First-principles data

Task: estimate the MACE-MPA-0 (machine-learned potential) result for CoNi3GeSi3 (space group Pm) (remark: without LO-TO splitting).
Answer: highest-frequency Γ mode without LO–TO splitting 359 cm⁻¹

Task: estimate the DFT-PBEsol result for orthorhombic Ge1 Mo1 O5 (space group Pmn21, orthorhombic) (+3% [010] uniaxial strain, lateral dimensions fixed).
Answer: density of states within about 0.4 eV of the Fermi energy 0.177 states/eV per atom and uniaxial stress σ (positive in tension) 10.86 GPa

Q: What does DFT-r2SCAN give for rhombohedral Bi1 Fe1 La2 O6 (space group R-3, rhombohedral)?
A: The a-axis length is 6.005 angstrom, the c lattice constant is 13.92 angstrom, the mass density is 7.319 g cm⁻³, the mean nearest-neighbour distance is 2.133 angstrom, the shortest bond length from O to its first coordination sphere is 2.035 angstrom and the d_max from O to its first coordination shell is 2.035 angstrom.

Q: What does HSE06@PBE give for monoclinic Al2 As1 Ga2 P3 (space group Pm, monoclinic) (external pressure of 1 GPa)?
A: The calculated minimum direct energy gap is 2.136 eV.

Q: What does PBE+D3(BJ) give for trigonal S2 Se2 Ta1 W1 (space group P3m1, trigonal)?
A: The mean atomic volume is 19.3 Å³ per atom.

Task: estimate the GFN1-xTB (tight binding) result for In3PAs2 (space group Pmm2) (+2% biaxial strain in the (001) plane).
Answer: lowest zone-centre optic mode frequency (negative when imaginary) 21.66 cm⁻¹

Q: What does DFT-PBE give for a two-dimensional (2D) nanosheet of Bi1 Sb1 Te3 (in-plane ε_xx = ε_yy = +1.5%)?
A: The ionization energy is 5.21 eV.

Experiment gives unstrained AgAlO2 (P63/mmc) a = 2.896, c = 12.219 Å (structure determination).
Q: What does DFT-PBEsol give for 2H delafossite AgAlO2 ((0001) plane strained biaxially by +3%)?
A: The a-axis length is 2.969 angstrom, the c lattice constant is 12.07 angstrom, the mass density is 6.015 g cm⁻³, the mean nearest-neighbour distance is 1.985 angstrom, the shortest bond length from Al to its first coordination sphere is 1.952 angstrom and the d_max from Al to its first coordination shell is 1.952 angstrom.

Task: estimate the MACE-MPA-0 (machine-learned potential) result for WMoGeSi3 (space group P4mm) (+2% biaxial strain in the (001) plane, other dimensions held).
Answer: E_strained − E_unstrained 19.75 meV/atom and avg. in-plane stress (+ = tension) 10.66 GPa

Q: What does GFN1-xTB (tight binding) give for monoclinic Al3 Ga2 In1 P6 (space group Pm, monoclinic) ((010) plane strained biaxially by +1%)?
A: The E_strained − E_unstrained is 1.775 meV/atom and the avg. in-plane stress (+ = tension) is 1.287 GPa.

Task: estimate the DFT-r2SCAN result for hexagonal Mn1 Te1 (space group P63/mmc, hexagonal) (external pressure of 4 GPa) (remark: doubtful).
Answer: density of states within about 0.2 eV of the Fermi energy 0.174 states/eV per atom

Task: estimate the DFT-PBEsol result for trigonal La1 Lu1 O3 (space group P3m1, trigonal).
Answer: c44 73.47 GPa, Poisson's ratio (Voigt–Reuss–Hill average) 0.397, polycrystalline longitudinal sound velocity 4.565 km/s, transverse acoustic velocity v_T in polycrystalline form 1.885 km/s and Debye temperature Θ_D from the average sound velocity 262.8 K

Task: estimate the DFT-PBE result for TaNbCN (space group Cm) (at 1.5 GPa).
Answer: d_max from Nb to its first coordination shell 2.267 angstrom and volumetric strain -0.495 %

Task: estimate the DFT-PBEsol result for Ta3NbO10 (space group Pm).
Answer: a-axis length 3.879 angstrom, unit-cell edge length b 3.840 angstrom, c lattice constant 12.98 angstrom, mass density 6.833 g cm⁻³, mean nearest-neighbour distance 1.906 angstrom and lattice angle β of the conventional cell 90.11 °

Task: estimate the PET-OMAD-S (machine-learned potential) result for orthorhombic Ag3Sn ((001) plane strained biaxially by -0.8%).
Answer: E_strained − E_unstrained 0.818 meV/atom and avg. in-plane stress (+ = tension) -0.905 GPa

Task: estimate the SevenNet-0+D3(BJ) (machine-learned potential) result for hexagonal O2 Si1 (space group P6322, hexagonal) ((0001) plane strained biaxially by +1.2%).
Answer: lowest zone-centre optic mode frequency (negative when imaginary) -32.37 cm⁻¹

Q: What does r²SCAN+D3(BJ) give for monoclinic Hf2 S5 Se3 W1 Zr1 (space group Pm, monoclinic)?
A: The mass density is 6.431 g cm⁻³, the mean nearest-neighbour distance is 2.527 angstrom, the a-axis length is 6.074 angstrom, the unit-cell edge length b is 3.474 angstrom, the c lattice constant is 12.60 angstrom and the lattice angle β of the conventional cell is 91.02 °.

Task: estimate the rSCAN result for hexagonal Co1 Ir1 (space group P63/mmc, hexagonal) ((0001) plane strained biaxially by +3.6%) (remark: not the ground state).
Answer: magnetic moment per atom 1.38 Bohr magnetons per atom

Task: estimate the WC result for orthorhombic Fe4 Pd1 Ru1 (space group Cmme, orthorhombic) (remark: doubtful: it includes the strain energy of another functional's geometry).
Answer: ΔE_f 0.28 eV atom⁻¹

Q: What does PBE+U give for orthorhombic Cu1 Fe1 O4 Si1 (space group Pnma, orthorhombic)?
A: The mean atomic volume is 11.3 Å³ per atom.

Q: What does DFT-PBEsol give for orthorhombic Au1 Pd1 Sn8 (space group C222, orthorhombic)?
A: The Debye temperature Θ_D from the average sound velocity is 181.8 K.

Task: estimate the DFT-PBEsol result for Rb2N2O3Se2S (space group Pm) (+1.6% biaxial strain in the (001) plane).
Answer: m_e* 1.30 m_0

Task: estimate the DFT-PBEsol result for monoclinic Al3 In1 N4 (space group Cm, monoclinic) (uniaxial [010] strain of +1.5%).
Answer: calculated minimum direct energy gap 2.273 eV

Q: What does DFT-PBEsol give for a two-dimensional (2D) nanosheet of C (in-plane ε_xx = ε_yy = +1%)?
A: The mean normal membrane stress (tension positive) is 4.069 N/m.

In experiments on Er1 S1 (Fm-3m), the volume is 20.15 Å³/atom (diffraction).
Task: estimate the DFT-PBE result for cubic Er1 S1 (space group Fm-3m, cubic) (remark: not the ground state).
Answer: mean atomic volume 21.6 Å³ per atom

Task: estimate the DFT-PBEsol result for InGa2Al3N6 (space group Cm) (+1.5% uniaxial strain along [100]).
Answer: m_e* 0.23 m_0

As measured, Cl1 F1 Pb1 (P4/nmm) has a band gap of 5.2 eV (single crystal, reflection spectroscopy).
Task: estimate the DFT-r2SCAN result for cubic Cl1 F1 Pb1 (space group F-43m, cubic).
Answer: calculated band gap E_g 4.28 eV

Task: estimate the DFT-PBEsol result for trigonal Co5 Ni4 Pd1 (space group P3m1, trigonal) (-2.25% equibiaxial strain in (0001), other strain components zero).
Answer: mean nearest-neighbour distance 2.411 angstrom, shortest bond length from Ni to its first coordination sphere 2.402 angstrom and d_max from Ni to its first coordination shell 2.628 angstrom

Task: estimate the revTPSS result for hexagonal Ag1 Au4 Pd1 (space group P-6m2, hexagonal).
Answer: density of states within about 0.2 eV of the Fermi energy 0.335 states/eV per atom

Task: estimate the PET-OMat-S (machine-learned potential) result for monoclinic C2 Ge1 Si1 (space group C2/m, monoclinic).
Answer: ΔE_f 0.70 eV atom⁻¹

Task: estimate the DFT-PBEsol result for tetragonal Al1 V2 Zn1 (space group P4/mmm, tetragonal).
Answer: ΔE_f -0.12 eV atom⁻¹

Q: What does PET-OMat-S (machine-learned potential) give for Pt3Ag2Cu7 (space group P-4m2)?
A: The c44 is 67.92 GPa.